First-principles data

Formula	Space group	Case	Method	Remark	Result	lab value
MnFe2Ni9	P4/mmm	biaxially strained by -1.5% in the (110) plane	revPBE	-	magnetization M 1.2 μ_B/atom	-
PtPb2	I4/mcm	-	LDA	-	mean density of states in a window of roughly ±0.2 eV centred on EF 0.481 states/eV per atom	-
Co3S4	Fd-3m	+0.75% biaxial strain in the (001) plane	MACE-MPA-0 (machine-learned potential)	-	lowest Γ-point phonon frequency excluding acoustic modes (imaginary reported as negative) 108.6 1/cm	-
Sn3Pb3C4Ge2	P3m1	external pressure of 1.5 GPa	rev-vdW-DF2	-	lattice parameter a 3.869 Å; cell parameter along the c axis 19.68 Å; crystallographic density Dx 7.622 g cm⁻³; avg. NN distance rNN 2.296 Å; d_min(Ge–first shell) 2.554 Å; largest Ge–ligand distance in the first coordination shell 2.766 Å	-
ordered NbAs0.25P0.75	Cm	-	PET-MAD-S 1.6 (machine-learned potential)	-	cell volume per atom 16 Å^3/atom	-
AuBiS2	P3m1	-	PBE+D3(BJ)	-	crystallographic density Dx 7.434 g cm⁻³; avg. NN distance rNN 2.586 Å	-
Cs3Cl2Br	Immm	uniaxial [100] strain of -2.4%	vdW-DF-cx	-	cell volume per atom 43 Å^3/atom	-
Ti2N2O	Cmc2_1	uniaxial [001] strain of -1%	PBE	-	cell volume per atom 17 Å^3/atom	-
2H-WSe2	P63/mmc	-2.4% biaxial strain in the (0001) plane	PBE0@PBE	-	calculated bandgap energy 2.0 eV	unstrained WSe2 (P63/mmc): band gap 1.2 eV (indirect)
KFeS2	C2/c	-	PET-OMat-S (machine-learned potential)	-	cell volume per atom 24 Å^3/atom	volume 24.80 Å³/atom (diffraction)
PbSnO2	Pma2	biaxially strained by +2% in the (001) plane	PBE0@PBE	doubtful: the k-points may have missed a band edge, or a crossing of bands	calculated smallest direct gap 3.482 eV	-
MnZn	Pm-3m	-	PBE	-	mean density of states in a window of roughly ±0.2 eV centred on EF 0.560 states/eV per atom; mean magnitude of the group velocity on the Fermi surface 3.145 10⁵ m/s; spin polarisation near the Fermi level -9.85 %; C11 93.54 GPa; C12 106.4 GPa; C44 105.7 GPa	-
ordered ScGa0.5Al0.5O3	P-6m2	-	PBEsol	-	directionally averaged hole effective mass (harmonic mean) 1.097 m_e	-
ScGaAl2O6	R32	R32 order with 75% unlike pairs	SevenNet-l3i5 (machine-learned potential)	-	cell volume per atom 10 Å^3/atom	-
YAlN2	P-4m2	-	PBEsol	-	lowest Γ-point phonon frequency excluding acoustic modes (imaginary reported as negative) 237.8 1/cm; ε∞ (isotropic average) 6.447; isotropically averaged refractive index n(λ → ∞) 2.539; optical anisotropy Δn (ne − no) 0.082	-
PtAu	P-6m2	-	PBE	-	lattice parameter a 2.825 Å; cell parameter along the c axis 4.846 Å; crystallographic density Dx 19.44 g cm⁻³; avg. NN distance rNN 2.825 Å; shortest interatomic distance involving Au 2.825 Å	-